PET-OMAD-S+D3(BJ) (machine-learned potential) gives HgSb$_2$Se$_2$Cl$_2$ [C2/m, #12] (+0.8% biaxial strain in the (001) plane) a volume of 25.5 Å³/atom.

vdW-DF2 gives Ag$_2$RuSc$_3$ [P4/mmm, #123] a volume of 20.2 Å³/atom.

HSE06 gives InZnRh$_2$ [P4/mmm, #123] a volume of 14.8 Å³/atom.

r2SCAN predicts that ScBiF$_6$ [R$\bar{3}$, #148] (remark: doubtful) has a volume of 19.6 Å³/atom.

PET-OMat-S (machine-learned potential) gives Ti2TaCu [P4/mmm] a volume of 16.1 Å³/atom.

When YGa2 (P6/mmm) is measured, the volume is 21.05 Å³/atom (diffraction). HSE06 predicts that YGa2 [Cmcm] has a volume of 21.4 Å³/atom.

PBEsol gives PtLa$_2$Ge$_3$ [Imm2, #44] a volume of 22.5 Å³/atom.

r2SCAN gives ZnBa$_2$SeO$_6$ [Fm$\bar{3}$m, #225] (+1.2% biaxial strain in the (001) plane) a volume of 12.8 Å³/atom.

optB88-vdW predicts that IrOI$_2$ [Immm, #71] has a volume of 25.6 Å³/atom.

r2SCAN predicts that Sc$_3$SiN [P4/mbm, #127] has a volume of 16.3 Å³/atom.

LDA predicts that ZrHfPbCaO$_6$ [Cm, #8] has a volume of 13.0 Å³/atom.

SevenNet-0+D3(BJ) (machine-learned potential) predicts that AgCuSe$_4$O$_{10}$ [P$\bar{1}$, #2] has a volume of 15.0 Å³/atom.

r2SCAN predicts that SnInAg [Ima2, #46] has a volume of 23.0 Å³/atom.

LDA gives AlZr$_2$Sc [I$\bar{4}$m2, #119] a volume of 19.7 Å³/atom.

PET-OMAD-S (machine-learned potential) gives Zn$_2$Pb$_3$SeTe$_4$ [R3m, #160] a volume of 35.4 Å³/atom.

As measured, NbNaO2 (P63/mmc) has a volume of 11.01 Å³/atom (diffraction). r2SCAN predicts that NbNaO$_2$ [R3m, #160] has a volume of 11.0 Å³/atom.

r2SCAN predicts that Ti$_2$Sc$_2$O$_7$ [C2/m, #12] has a volume of 13.2 Å³/atom.

LDA gives ZnIn$_2$GeN$_4$ [I$\bar{4}$, #82] a volume of 12.9 Å³/atom.

HSE06 predicts that VTi$_2$Si$_2$ [P4/mbm, #127] has a volume of 14.2 Å³/atom.

BEEF-vdW gives Al$_3$CoTa$_2$ [R$\bar{3}$m, #166] a volume of 14.8 Å³/atom.

LDA gives KLi2P [R3m] a volume of 22.3 Å³/atom.

When unstrained MgGeO3 (R-3) is measured, the volume is 9.67 Å³/atom (diffraction). r2SCAN gives ilmenite-type magnesium metagermanate (+1.5% biaxial strain in the (10-10) plane) a volume of 9.9 Å³/atom.

PBEsol predicts that ZnPb$_4$S$_5$ [I4, #79] has a volume of 24.0 Å³/atom.

HISS gives Zr2O [P-3m1] a volume of 15.8 Å³/atom.